formula	space group	experimental value	functional	result
Zr<sub>2</sub>Na<sub>2</sub>S<sub>5</sub>	Pmm2	-	the learned potential PET-MAD, at its own relaxed structure and not DFT's	volume in a learned potential, at its own relaxed structure 23.34 Å³ per atom; formation energy in a learned potential, at its own relaxed structures -1.666 eV per atom; energy above rivals in a learned potential, at its own relaxed structures 85 meV per atom
h-LiBH<sub>4</sub>	-	LiBH4 (phase not stated): density 0.66 g/cm³ (298 K, orthorhombic)	DFT (PBE)	density 0.64 g/cm³; energy above competing phases 29 meV/atom; cohesive energy 3.13 eV/atom
KLuSe<sub>2</sub>O<sub>8</sub>	R-3	-	DFT (r2SCAN)	bulk modulus 18 GPa
ScMnBa<sub>2</sub>O<sub>5</sub>	Pmc2<sub>1</sub>	-	r2SCAN+U	energy above competing phases 18 meV/atom
FeMgNa<sub>2</sub>H<sub>6</sub>	P-3m1	-	DFT (r2SCAN)	net moment 0.00 μB/atom
TcCoO<sub>4</sub>	C2/m	-	r2SCAN+U	net moment 0.00 μB/atom
Mn<sub>2</sub>WB<sub>2</sub>	Pmc2<sub>1</sub>	-	DFT (r2SCAN)	density 10.61 g/cm³; energy above competing phases 15 meV/atom; cohesive energy 5.75 eV/atom; states at Fermi level 0.30 per eV per atom
WCrSr<sub>2</sub>O<sub>6</sub>	I4/mmm	-	r2SCAN+U	energy of formation -2.79 eV/atom
Ta<sub>3</sub>TmO<sub>6</sub>	P-62m	-	DFT (PBE)	volume 12.7 Å³/atom
CuCa<sub>2</sub>O<sub>2</sub>Cl<sub>2</sub>	I4/mmm	ordered moment 0.25 μB (for Cu, neutron diffraction)	r2SCAN+rVV10	largest atomic moment 0.50 μB; magnetisation 0.00 T; lead of parallel spins over the best other order -83 meV per magnetic atom
Cr2Mn2Ge2C	I4/mmm	-	r2SCAN+rVV10	bulk modulus 101 GPa
CoMnGe	P6<sub>3</sub>mc	-	DFT (r2SCAN)	energy of formation -0.18 eV/atom
BiKO<sub>2</sub>	R-3m	BiKO2 (C2/c): volume 18.92 Å³/atom (diffraction)	r2SCAN+rVV10	volume 17.2 Å³/atom
PaSiAs	I4/mmm	-	r2SCAN+rVV10	energy of formation -0.80 eV/atom
K<sub>2</sub>P<sub>4</sub>S<sub>11</sub>	C2	-	r2SCAN+rVV10	volume 24.3 Å³/atom
rhombohedral perovskite CsGeBr<sub>3</sub>	-	-	r2SCAN+rVV10	density 4.24 g/cm³; cohesive energy 3.10 eV/atom